Calculated properties

| Crystal | Space group | Case | Functional | Remark | Highest zone-center phonon frequency [cm-1] | measured |
|---|---|---|---|---|---|---|
| TiCoPtRu | Pmmm | - | MACE-MPA-0 (machine-learned potential) | without LO-TO splitting | 226 | - |
| α-quartz SiO2 | - | (0001)-plane biaxial strain: +1% | non-SCC DFTB (tight binding) | without LO-TO splitting | 1183 | unstrained SiO2 (P3221): highest zone-centre phonon = 1157 cm⁻¹ (1.5 K, infrared reflectivity fit) |
| rhombohedral Ta2WN3 | R32, No. 155 | - | DFT-r2SCAN | without LO-TO splitting | 582 | - |
| hexagonal Ca2GeO4 | P63mc, No. 186 | - | MACE-MPA-0 (machine-learned potential) | without LO-TO splitting | 913 | - |